Q: What does rSCAN give for Ta2GaC MAX phase in #194?
A: The density of states within about 0.2 eV of the Fermi level is 0.360 states/eV per atom.

Task: estimate the PBEsol result for Co2Pt2Ni3 in #12 (+2.4% uniaxial strain along [010]).
Answer: density of states within about 0.2 eV of the Fermi level 1.081 states/eV per atom, spin polarisation near the Fermi level -68.61 %, largest spin moment on one atom 1.823 μB, energy relative to the unstrained cell 3.762 meV/atom and uniaxial stress, positive in tension 4.229 GPa

Task: estimate the PBEsol result for Al3Y3AgCuHg in #174.
Answer: density of states within about 0.2 eV of the Fermi level 0.478 states/eV per atom

Task: estimate the r2SCAN result for RuGe in P63/mmc (started as NiAs type).
Answer: density of states within about 0.2 eV of the Fermi level 0.498 states/eV per atom and energy relative to the P213 structure 136.4 meV/atom

Q: What does PBEsol give for K2PdF3Cl in Amm2?
A: The median energy of the optical transitions is 8.734 eV.

Q: What does r2SCAN give for Sr2AgMg in #11?
A: The formation energy is -0.14 eV per atom.

Task: estimate the r2SCAN result for YTiF6 in #225 (+1% biaxial strain in the (110) plane) (remark: doubtful: the cells may be in different spin or electronic states, so their differences needn't come from the stated change).
Answer: mean distance to the nearest neighbour 2.001 Å, shortest distance from F to its first shell of neighbours 1.963 Å, longest distance from F to its first shell of neighbours 2.176 Å and strain normal to the (110) plane -1.170 %

Q: What does PBEsol give for hematite (ferric oxide) (at 2.5 GPa)?
A: The volume is 8.4 Å³ per atom.
In the lab, Fe2O3 (R-3c) at ambient pressure shows a volume of 10.06 Å³/atom (diffraction).

Task: estimate the LDA result for TaFeTe2 in #156 (spins parallel).
Answer: magnetic moment 0.17 μB per atom

Q: What does rVV10 give for AtIBr2 in Cmc21?
A: The electron effective mass is 0.18 electron masses.

Q: What does r2SCAN give for BeAu2GeSe4 in Ama2 (remark: doubtful: it includes the strain energy of another functional's geometry)?
A: The formation energy is -0.18 eV per atom.

Task: estimate the rev-vdW-DF2 result for VSn2Pt2S10 in #164.
Answer: density 5.517 g/cm³, mean distance to the nearest neighbour 2.472 Å, lattice constant a 3.574 Å, lattice constant c 27.18 Å and mean distance from the S site to its 3 nearest neighbours 2.473 Å